Computed values

crystal & symmetry & system & theory & remark & ionization energy [eV] & experiment \\
\hline
cubic HgTe(110) slab & F-43m & 13.8-Å-thick slab & GGA-PBE & - & 4.81 & HgTe (F-43m): ionisation energy 5.5 eV (photoelectric threshold) \\
trigonal Ga2SeS & P3m1 & two-dimensional (2D) nanosheet, 2 monolayers & LDA & doubtful & 5.42 & - \\
CdSe & - & thin (110)-oriented layer, around 13 angstroms thick, outermost selenium swapped out for tellurium & GGA-PBE & - & 5.27 & - \\
KO3Cl & - & (010) film, about 11 Å thick, with S for the outermost O & HSE06 & - & 7.06 & - \\
alpha-GeS & - & two-dimensional (2D) nanosheet, 1 ML & rev-vdW-DF2 & - & 5.10 & GeS (orthorhombic layered, Pnma): ionisation energy 5.74 eV (XPS) \\
wurtzite CdTe & P63mc & (10-10) surface, 4.0 Å film & HSE03 & - & 5.65 & CdTe (phase not stated): ionisation energy 5.78 eV (p-type, quoted as hole affinity) \\
InAlAsSb & R3m & (11-20) surface, 4.4 Å film & GGA-PBEsol & - & 5.21 & - \\
monoclinic Hf4Se3S5 & Cm & two-dimensional (2D) nanosheet, 1 ML & PBE+D3(BJ) & - & 5.87 & - \\
CuPt-ordered InAlP2(11-20) slab & - & 4.0-Å-thick slab & GGA-PBEsol & - & 5.76 & - \\
brannerite CdV2O6(010) slab & - & 3.5-Å-thick slab & GGA-PBEsol & - & 7.65 & - \\
beta-Ga2Se3(010) slab & - & 17.5-Å-thick slab & GGA-PBE & - & 5.34 & - \\
diamond cubic Si & Fd-3m & (110) surface, 9.6 Å film, hydrogen-capped & vdW-DF-cx & - & 4.80 & - \\